DFT results

DFT-PBEsol run on Sc2GaAl2N5 in #166 finished: theoretical widest gap in the density of states around E_F = 1.146 eV, theoretical electronic gap between occupied and empty levels = 1.146 eV
DFT-HSE06 run on GeAsSe, two-dimensional crystal finished: theoretical widest gap in the density of states around E_F = 1.519 eV, theoretical electronic gap between occupied and empty levels = 1.519 eV
PBEsol0 run on CsGaSe2 in C2/c finished: theoretical widest gap in the density of states around E_F = 4.036 eV, theoretical electronic gap between occupied and empty levels = 4.036 eV
DD-RSH-CAM run on AgSe2NbO7 in #63, bismuth replacing selenium, sublattice concentration 1/8 (remark: doubtful) finished: theoretical widest gap in the density of states around E_F = 2.084 eV [experimental value: undoped AgSe2NbO7 (Cmcm): band gap 3.12 eV (powder, 295 K, diffuse reflectance)]
DD-r²SCANH run on Rb2CdCl2Br2 in I4/mmm, Se substituting for Br, 1 in 10 (remark: doubtful) finished: theoretical widest gap in the density of states around E_F = 3.546 eV
DFT (LDA) run on Cu2NiSnO4 in #10 (remark: doubtful) finished: theoretical widest gap in the density of states around E_F = 0.313 eV
HSE03 run on Na2MnNiO4 in #10, neutral manganese antisite on the nickel site, 32-atom supercell finished: theoretical widest gap in the density of states around E_F = 0.841 eV, theoretical electronic gap between occupied and empty levels = 0.000 eV, M_tot per cell = 23 μB, maximum local spin moment = 3.489 μB
DFT-HSE06 run on cubic BaZrO3 in #221 finished: theoretical widest gap in the density of states around E_F = 4.751 eV, theoretical electronic gap between occupied and empty levels = 4.751 eV [experimental value: band gap 5.3 eV (cubic perovskite)]
r²SCAN+D3(BJ)-ATM run on Ruddlesden–Popper Sr3Ti2O7, phosphorus replacing titanium, sublattice concentration 1/8 (remark: doubtful: the moment doesn't fit the electron count, so bands are partly filled on this k-mesh) finished: theoretical widest gap in the density of states around E_F = 2.369 eV, theoretical electronic gap between occupied and empty levels = 0.000 eV [experimental value: undoped Sr3Ti2O7 (I4/mmm): band gap 3.14 eV (powder, UV-visible diffuse reflectance)]
DFT-HSE06 run on YC3O6H3 in #160, nitrogen replacing oxygen (2-fold site), sublattice concentration 1/12 finished: theoretical widest gap in the density of states around E_F = 3.354 eV, theoretical electronic gap between occupied and empty levels = 3.354 eV, M_tot per cell = 1 μB, maximum local spin moment = 0.434 μB
DFT-PBEsol run on CsLiHgTe2 in #119, manganese replacing lithium, sublattice concentration 1/5 (remark: doubtful: the moment doesn't fit the electron count, so bands are partly filled on this k-mesh) finished: theoretical widest gap in the density of states around E_F = 0.468 eV, theoretical electronic gap between occupied and empty levels = 0.000 eV
DD-r²SCANH+SOC run on pyrite-type PtN2 finished: theoretical widest gap in the density of states around E_F = 1.962 eV, theoretical electronic gap between occupied and empty levels = 1.962 eV
DFT-HSE06 run on BeZnSn2As4 in #121, neutral tin vacancy, 32-atom supercell finished: theoretical widest gap in the density of states around E_F = 0.277 eV, theoretical electronic gap between occupied and empty levels = 0.000 eV
DFT-PBEsol run on Al8P2As3Sb3 in #8, selenium replacing antimony (site 1 of 3), sublattice concentration 1/12 finished: theoretical widest gap in the density of states around E_F = 0.825 eV, theoretical electronic gap between occupied and empty levels = 0.000 eV
DD-r²SCANH run on SrHgGeSe4 in Ama2, P substituting for Se (site 1 of 3), 1 in 16 (remark: doubtful) finished: theoretical widest gap in the density of states around E_F = 1.167 eV, theoretical electronic gap between occupied and empty levels = 1.167 eV [experimental value: undoped SrHgGeSe4 (Ama2): band gap 2.42 eV (powder)]
HISS run on KAuCdS2 in #13 finished: theoretical widest gap in the density of states around E_F = 3.353 eV, theoretical electronic gap between occupied and empty levels = 3.353 eV
DFT-PBEsol run on BeLa3LuS7 in #173 finished: theoretical widest gap in the density of states around E_F = 1.142 eV, theoretical electronic gap between occupied and empty levels = 1.142 eV
DFT-HSE06 run on LiH2AsOF6 in #74, manganese replacing lithium, sublattice concentration 1/4 finished: theoretical widest gap in the density of states around E_F = 1.886 eV, theoretical electronic gap between occupied and empty levels = 1.713 eV, M_tot per cell = 4 μB, maximum local spin moment = 4.380 μB
DFT-r2SCAN run on Zn7S2Se5 in #8 finished: theoretical widest gap in the density of states around E_F = 1.898 eV, theoretical electronic gap between occupied and empty levels = 1.898 eV
DFT-HSE06 run on BaBOF3 in #14 finished: theoretical widest gap in the density of states around E_F = 8.723 eV, theoretical electronic gap between occupied and empty levels = 8.723 eV
r²SCAN0+SOC run on Be2CdZn2Se5 in #160, neutral native beryllium interstitial, 40-atom supercell (remark: doubtful) finished: theoretical widest gap in the density of states around E_F = 1.832 eV
DFT-HSE06 run on chalcostibite CuSbS2, ruthenium replacing antimony, sublattice concentration 1/8 finished: theoretical widest gap in the density of states around E_F = 0.789 eV, theoretical electronic gap between occupied and empty levels = 0.000 eV [experimental value: CuSbS2 (Pnma): optical gap 1.5 eV (surface oxidised to antimony oxide, optical measurements)]
DFT-HSE06 run on Ba4PBiO in #107 finished: theoretical widest gap in the density of states around E_F = 1.126 eV, theoretical electronic gap between occupied and empty levels = 1.126 eV
DFT-r2SCAN run on Cs2MoOBr5 in #107, nitrogen replacing oxygen, sublattice concentration 1/4 finished: theoretical widest gap in the density of states around E_F = 0.834 eV, theoretical electronic gap between occupied and empty levels = 0.451 eV